Computed values

Within vdW-DF3-opt2, Y5Sn3 (space group P63/mcm) is found to have a magnetic moment of 0.00 μB/atom.
Within optB88-vdW, orpiment (As2S3) is found to have a formation energy of -0.17 eV/atom. As measured, As2S3 (P21/c) has a formation enthalpy of -91.61 kJ/mol (298 K, fluorine bomb calorimetry).
α-MnAs (space group P6_3/mmc, #194) was studied in OFR2, where its spin moment of Mn equals 3.06 μB and its spin moment of As equals 0.11 μB. Experimentally, MnAs (P63/mmc) has an ordered moment of 3.4 μB (NiAs type, for Mn) and an ordered moment of 0.23 μB (NiAs type, for As, magnitude only, polarized neutron diffraction).
Mo2S3 (space group P21/m) was studied in r²SCAN+rVV10, where its calculated band gap equals 0.00 eV.
B1 LiBr was studied in B3LYP, where its elastic constant C33 equals 34.8 GPa, its elastic constant C44 equals 19.8 GPa and its elastic constant C66 equals 19.8 GPa. In experiments on it, the C44 is 19.1 GPa (single crystal, 298 K).
Within HSE, Nd10OSe14 (space group I41/acd) is found to have a formation energy of -2.25 eV/atom.
CdMoTeO6 (space group P-42_1m, #113) (geometry optimized at the r²SCAN+rVV10 level) was studied in DD-r²SCANH with spin-orbit coupling, where its calculated least direct gap equals 5.12 eV. In the lab, it shows a band gap of 3.59 eV (tetragonal).
Within r²SCAN, BaGa4Se7 (space group Pc) is found to have a calculated least direct gap of 2.07 eV. Experiment gives it a band gap of 2.73 eV.
ceria (CeO2) (space group Fm-3m, #225) was studied in DFT-LDA, where its formation energy equals -3.77 eV/atom. When it is measured, the formation enthalpy is -258.8 kcal/mol (cerianite).
orthorhombic BeSiN2 was studied in MS2, where its volume equals 8.3 Å³/atom. In the lab, BeSiN2 (Pna21) shows a volume of 8.36 Å³/atom (diffraction).
Within revPBE, B2 PdIn is found to have a volume of 18.5 Å³/atom.
ε-FeSi (space group P213) (on the r2SCAN structure) was studied in PBEsol with its own U and V (remark: with U alone), where its spin moment of Fe equals 2.24 μB.
L21 Ni2ZrAl was studied in OFR2, where its lattice constant a equals 6.067 Å. In experiments on it, a = 6.123 Å (Cu2MnAl type).
olivine-type BeAl2O4 was studied in rVV10, where its bulk modulus equals 212 GPa. As measured, it has a bulk modulus of 242 GPa.
Within BEEF-vdW, perite (PbBiO2Cl) is found to have a volume of 21.0 Å³/atom. When it is measured, the volume is 19.49 Å³/atom (diffraction).
pyrite-type PtAs2 was studied in RPBE, where its longitudinal speed of sound equals 4.80 km/s, its transverse speed of sound equals 2.81 km/s and its Debye temperature equals 346 K. Experimentally, PtAs2 (Pa-3) has a Debye temperature of 325 K (approximate).
chalcopyrite CuInS2 was studied in r²SCAN0, where its lattice constant a equals 5.516 Å and its lattice constant c equals 11.145 Å. As measured, CuInS2 (I-42d) has a = 5.545, c = 11.08 Å (chalcopyrite, 300 K).
Within PBE0, Cr (space group Im-3m, #229) is found to have a volume of 14.2 Å³/atom. Experimentally, Cr (Im-3m) has a volume of 11.99 Å³/atom (diffraction).
Within revPBE+D3, Zr2Ga (space group I4/mcm) is found to have a magnetic moment of 0.00 μB/atom.
Within PBE+U, orthoferrite TmFeO3 (remark: of the electrons alone, at long wavelengths) is found to have a refractive index of 2.49 and a birefringence of 0.0860.
Cs2CuNbSe4 (space group Fddd, #70) (geometry optimized at the r²SCAN+rVV10 level) was studied in G0W0@r²SCAN, where its calculated least direct gap equals 3.17 eV.
Within MS2, In2Te3 (space group Imm2) is found to have a volume of 36.3 Å³/atom. Experiment gives In2Te3 (F-43m) a volume of 35.18 Å³/atom (diffraction).
Within GGA-PBE, GaV4S8 (space group F-43m, #216) is found to have an isotropic shear modulus of 45.8 GPa, an isotropic Young's modulus of 114 GPa, an isotropic Poisson's ratio of 0.245, an elastic constant C11 of 124 GPa, an elastic constant C12 of 49.4 GPa and an elastic constant C13 of 49.4 GPa.
Within HSE, Cs2AgBiBr6 (space group Fm-3m, #225) is found to have a formation energy of -1.25 eV/atom.